Calculated properties

With BEEF-vdW, we obtain for VWRhPt in Pmmm a volume per atom of 14.7 Å^3/atom.
Calculations on TiSe$_{2}$I$_{2}$ in C2/m with HSE06+D3 yield a crystallographic density D$_{x}$ of 4.994 g/cm³, a ⟨d$_{NN}$⟩ of 2.560 Å, an a of 7.118 Å, a lattice parameter b of 12.21 Å, a length of lattice vector c of 7.552 Å and a lattice angle β of the conventional cell of 111.4 degrees.
With DFT-PBEsol, we obtain for CsGaPH in P3m1 a Debye temperature from elastic wave velocities of 280.5 K.
With SOGGA, we obtain for Mg$_{2}$CaBN$_{3}$ in P6$_{3}$/mmc (remark: without LO-TO splitting) a top zone-centre optical mode of 1719 cm^-1.
Calculations on Li$_{2}$SiSe$_{3}$ in Cc with hybrid DFT (HSE06) yield a frequency of the lowest Γ-point optical mode (negative values denote imaginary frequencies) of 60.76 cm^-1.
Calculations on Zn$_{6}$TiO$_{8}$ in Fm$\bar{3}$m with rigid-ion Morse (force field) yield a volume per atom of 9.9 Å^3/atom.
With rVV10, we obtain for PtSeBr2 in P21/m (on the lattice of PtTeBr2) a computed E$_{g}$ of 0.84 eV.
With DFT-PBEsol, we obtain for Ge$_{4}$Sn$_{3}$C in Pm a highest Gamma-point phonon wavenumber of the calculated cell of 513.7 cm^-1.
With PET-OMat-S (machine-learned potential), we obtain for GaAl$_{2}$Sb$_{3}$ in C222$_{1}$ an enthalpy of formation of -0.14 eV/atom.
With MACE-MPA-0 (machine-learned potential), we obtain for BiSbO$_{3}$ in Pna2$_{1}$ an enthalpy of formation of -1.45 eV/atom.
With hybrid DFT (HSE06), we obtain for CaMg$_{3}$H$_{4}$N$_{4}$ in P2 a computed minimum vertical band gap of 3.572 eV.
With DFT (r2SCAN), we obtain for ZnO a volume per atom of 11.9 Å^3/atom. As measured, it has a volume of 11.80 Å³/atom (diffraction).